{"formula": "PtPd3Ti4", "sg": "Fmm2", "xc": "DFT-LDA", "remark": "doubtful: it includes the strain energy of another functional's geometry", "heat of formation [eV atom⁻¹]": -0.66}
{"formula": "CaTaNO2", "sg": "I4/mcm", "xc": "GAM", "hole effective mass (harmonic mean over directions) [m_0]": 0.400}
{"formula": "La2ErO4Cl", "sg": "P4/mmm", "xc": "HSE06 hybrid DFT", "remark": "not the ground state", "magnetization M [μ_B/atom]": 0.38}
{"formula": "NbW3S7Se", "sg": "P3m1", "case": "+1.5% biaxial strain in the (0001) plane, other dimensions held", "xc": "optB88-vdW", "N(E) within ~0.4 eV of EF [states/eV per atom]": 0.211}
{"formula": "L12 Pt3Ti", "measured": "a = 3.89 Å (L1_2)", "xc": "r2SCAN meta-GGA", "calculated density [g/cm3]": 17.39, "mean nearest-neighbor separation [Å]": 2.775, "unit-cell edge length a [Å]": 3.925, "avg. NN distance at the Ti site (12 neighbors) [Å]": 2.775}
{"formula": "Ba2CdAs2", "sg": "Ibam", "xc": "DFT (PBEsol)", "electron effective mass m* [m_0]": 0.52}
{"formula": "calcite-type FeBO3", "sg": "R-3c", "case": "+1% uniaxial strain along [0001]", "measured": "unstrained FeBO3 (R-3c): ordered moment = 4.7 μB (for Fe, at 77 K)", "xc": "DFT-LDA", "maximum local spin moment [Bohr magnetons]": 4.011}
{"formula": "CrCaS2", "sg": "P4/nmm", "xc": "PET-OMat-S (machine-learned potential)", "remark": "without LO-TO splitting", "highest optical phonon frequency at Γ [cm-1]": 373}
{"formula": "Pd8Ge", "sg": "I4/mmm", "xc": "r2SCAN meta-GGA", "heat of formation [eV atom⁻¹]": -0.17}
{"formula": "Pd6ZnTa", "sg": "P-6m2", "xc": "PET-OMat-S (machine-learned potential)", "VRH shear modulus G [GPa]": 52.17, "Hill-averaged Young's modulus [GPa]": 142.8, "C11 [GPa]": 260.1, "C12 [GPa]": 135.6, "C13 [GPa]": 135.6, "C33 [GPa]": 300.1}
{"formula": "SnBi2CaO6", "sg": "P-6m2", "xc": "r2SCAN meta-GGA", "hole effective mass (harmonic mean over directions) [m_0]": 1.680}
{"formula": "GeSi2O6", "sg": "C222", "case": "ε_biax = -1.6% in the (001) plane", "xc": "DFT (PBEsol)", "remark": "doubtful", "hole effective mass (harmonic mean over directions) [m_0]": 2.443}
{"formula": "half-Heusler BiNiY", "sg": "F-43m", "xc": "HSEsol", "theoretical bandgap [eV]": 0.31}
{"formula": "C7H7Cl2CuN7", "sg": "P-1", "case": "at 3 GPa", "xc": "HSE06+D3(BJ)", "magnetization M [μ_B/atom]": 0.04}
{"formula": "PbSn2ZnS4", "sg": "P4mm", "xc": "r2SCAN meta-GGA", "V/N [A^3/atom]": 23.7}
{"formula": "AlK3P2", "sg": "C2/c", "xc": "HSE06 hybrid DFT", "theoretical bandgap [eV]": 1.79}